As measured, La2O3 (P-3m1) at ambient pressure has a highest zone-centre phonon of 408 cm⁻¹ (single crystal, Raman spectroscopy). When hexagonal La2O3 (at p = 6 GPa) is calculated with PET-OMAD-S (machine-learned potential) (remark: doubtful: it relaxed to a cell whose proportions differ from the given one's by over 8%; without LO-TO splitting), the highest phonon wavenumber at q = 0 (without LO–TO splitting) is 431 cm⁻¹.

We ran PBEsol on rhombohedral SiGe (R-3m) and found that its C33 is 172.4 GPa, its C44 is 50.58 GPa, its Voigt-Reuss-Hill Poisson ratio ν_VRH is 0.218, its Vickers hardness predicted by an empirical model is 8.514 GPa, its vL (polycrystal) is 6.317 km/s and its transverse elastic wave velocity in the polycrystal is 3.792 km/s.

Measurements on ZrC (Fm-3m) find a zone-centre TO phonon of 13 THz, or 434 cm⁻¹ (zone-centre optical mode, TO and LO not distinguished). When rock-salt ZrC (Fm-3m) is calculated with PBEsol (remark: without LO-TO splitting), the highest phonon wavenumber at q = 0 (without LO–TO splitting) is 440 cm⁻¹.

We ran PBEsol on cubic Ti3Sb and found that its electronic density of states near the Fermi level (within about 0.2 eV) is 1.632 states/eV per atom.

We ran r2SCAN on rhombohedral GaInN2 (R-3m) and found that its me* is 0.26 m_0.

When B2PSb (R3m) (+1.5% uniaxial strain along [0001]) is calculated with PBEsol, the mean strain normal to the load axis is -0.178 %.

We ran LDA on RuNbN2 (P-3m1) and found that its theoretical energy gap is 0.00 eV.

As measured, PtCu3 (ordered L1_2, Pm-3m) at ambient pressure has a band gap of 0 eV (metallic, no gap). We ran r2SCAN+rVV10 on Cu3Au-type PtCu3 (at p = 4.5 GPa) and found that its theoretical energy gap is 0.00 eV.

We ran r2SCAN on hexagonal InPd (P-6m2) (remark: without LO-TO splitting) and found that its highest phonon wavenumber at q = 0 (without LO–TO splitting) is 192 cm⁻¹.

When cubic TaNb2 (Fd-3m) is calculated with r2SCAN (remark: without LO-TO splitting), the highest phonon wavenumber at q = 0 (without LO–TO splitting) is 352 cm⁻¹.

We ran PBEsol on trigonal TaVC2 (P-3m1) and found that its elastic-constant Debye temperature TD is 638.1 K.

When AgLi (I41/amd) is calculated with r2SCAN, the electronic density of states near the Fermi level (within about 0.2 eV) is 0.311 states/eV per atom and the average Fermi velocity is 9.224 10⁵ m/s.